Calculated properties

Cs₂Pt₃Se₄ (Fmmm)
functional: HSE06@PBE
calculated bandgap energy: 2.19 eV

Li4Ta3NbO12 (R3)
functional: DFT-PBEsol
volume: 10.5 Å³ per atom

TiSnSe₂Te₂ (Pm), two-dimensional (2D) nanosheet, 2 layers thick
functional: rev-vdW-DF2
calculated bandgap energy: 0.00 eV

MnNbBr₆ (P3̄1m)
functional: vdW-DF-C09
compression modulus: 19 GPa

InGaO₃ (R3̄)
functional: revPBE+D3(BJ)
calculated largest spacing between adjacent energy levels near the Fermi level: 1.827 eV
calculated energy separation between the highest filled and lowest empty states: 1.827 eV
expt.: InGaO3 (β-Ga2O3 type, C2/m): band gap 3.3 eV (approximate)

epsilon-InSe (P-6m2), sheet, 3 layers
functional: HSE06@PBE
electron affinity: 4.44 eV
expt.: InSe (layered, R3m): electron affinity 4.45 eV (few layers)

Hf₂TiSe₆ (C2/m)
functional: PBE+D3(BJ)
electronic density of states near the Fermi level (within about 0.4 eV): 0.211 states/eV per atom

InTaO₂S₂ (Cmmm)
functional: SevenNet-l3i5 (machine-learned potential)
volume: 17.1 Å³ per atom

cubic SrTiO3 (Pm-3m), Fe substituting for Ti, 1 in 8
functional: DFT-PBE
a: 3.928 Å
⟨d_NN⟩ (dopant site, 6-fold coordination): 1.951 Å
lattice volume change on a per-atom basis: -0.640 %

WGeSi (110) surface (I4mm), 6.9 Å slab
functional: rev-vdW-DF2
remark: doubtful: it includes the strain energy of another functional's geometry
surface energy σ: 2.15 J m-2

GaAlNP (R3m)
functional: DFT-PBE
volume: 15.9 Å³ per atom

TiPdSi2 (P21/m), (010) surface, 7.0 Å film
functional: DFT-PBE
electronic density of states near the Fermi level (within about 0.2 eV): 0.601 states/eV per atom

Al5GaN6 (P31m), (10-10) surface, 4.7 Å film
functional: PBE+D3
calculated bandgap energy: 1.95 eV

Sr₃Fe₂O₅ (010) surface (Immm), 5.7 Å slab
functional: SevenNet-0 (machine-learned potential)
surface energy σ: 0.90 J m-2

WMoS₃Te (P3m1), substitutional As on the S site (site 2 of 3), 1-in-12 replacement
functional: PET-OMAD-S (machine-learned potential)
remark: doubtful: it includes the strain energy of another functional's geometry
substitution energy: 1.31 eV

M-type LuTaO₄ (C2/c), substitutional W on the Ta site, 1-in-4 replacement
functional: vdW-DF-cx
M_tot per cell: 1 μ_B
highest spin moment of any atom: 0.693 μ_B